First-principles data

## WS2 (P63/mmc), +1.6% biaxial strain in the (0001) plane
PBE+D3(BJ) results
strain energy: 8.003 meV atom⁻¹
⟨σ<sub>∥</sub>⟩ (tension positive): 4.591 GPa

## rhombohedral lithium tin tungsten oxide Li<sub>2</sub>SnWO<sub>6</sub> (R3, no. 146)
PET-OMat-S (machine-learned potential) results
frequency of the lowest Γ-point optical mode (negative values denote imaginary frequencies): 140.0 1/cm

## MoP (P63/mmc), +3% biaxial strain in the (0001) plane
PBEsol results
D(E<sub>F</sub>): 0.420 states/eV per atom
Fermi velocity averaged over the Fermi surface: 5.898 10⁵ m/s
strain energy: 28.20 meV atom⁻¹
⟨σ<sub>∥</sub>⟩ (tension positive): 10.01 GPa

## TaNi3Cu3Ga (Pmmm), -2.4% uniaxial strain along [100]
PBEsol results
remark: doubtful
strain averaged over the two transverse directions: 1.128 %

## HfZrNb2O8 (I-4)
PBEsol results
crystal density: 7.526 g cm⁻³
mean nearest-neighbour distance: 2.008 angstrom
lattice constant a: 5.024 angstrom
lattice parameter c: 10.20 angstrom
average distance from the Nb site to its 4 nearest neighbors: 1.986 angstrom

## hexagonal close-packed Os
PBE+rVV10L results
volume per atom: 14 Å^3/atom
experiment: volume = 13.99 Å³/atom (diffraction)

## rhombohedral CaPd<sub>2</sub>ZrSn<sub>2</sub> intermetallic (R3m, no. 160)
SevenNet-l3i5 (machine-learned potential) results
enthalpy of formation: -0.8 eV per atom

## GaAl2PAs2 (I-4m2)
PBE results
enthalpy of formation: -0.5 eV per atom

## B6O (R-3m), -1.5% uniaxial strain along [0001]
r2SCAN results
lattice constant a: 5.383 angstrom
lattice parameter c: 12.09 angstrom
crystal density: 2.655 g cm⁻³
mean nearest-neighbour distance: 1.571 angstrom
shortest bond length from O to its first coordination sphere: 1.493 angstrom
longest center-to-vertex distance in the O coordination polyhedron: 1.493 angstrom
experiment: unstrained B6O (B4C type, R-3m): density = 2.65 g/cm³ (powder, calculated from cell for B12O2, X-ray density); unstrained B6O (R-3m): a = 5.367, c = 12.325 Å

## tetragonal YSi<sub>2</sub>NbO<sub>8</sub> (I-4m2, no. 119)
MACE-MPA-0 (machine-learned potential) results
bulk modulus B: 183 GPa

## orthorhombic ordered Si<sub>0.375</sub>Ge<sub>0.625</sub> (Pmm2, no. 25), (100) biaxial strain, ε = +0.75%
PET-OMat-S (machine-learned potential) results
remark: without LO-TO splitting
maximum zone-center phonon frequency (no LO-TO splitting): 439 1/cm

## Cu2PF (P-4m2)
SevenNet-0 (machine-learned potential) results
frequency of the lowest Γ-point optical mode (negative values denote imaginary frequencies): 40.86 1/cm

## fcc Co
PBE results
remark: doubtful
bulk modulus B: 205 GPa
experiment: bulk modulus = 187 GPa (fcc)

## rock-salt RbF
AM05 results
calculated E<sub>g</sub>: 5.6 eV
experiment: band gap = 10.3 eV

## rhombohedral AlCu intermetallic (R-3m, no. 166)
PET-OMAD-S (machine-learned potential) results
enthalpy of formation: -0.1 eV per atom
experiment: AlCu (C2/m): formation enthalpy = -9.8 kcal/mol (298 K)

## BSb (P4/nmm)
rev-vdW-DF2 results
enthalpy of formation: 0.9 eV per atom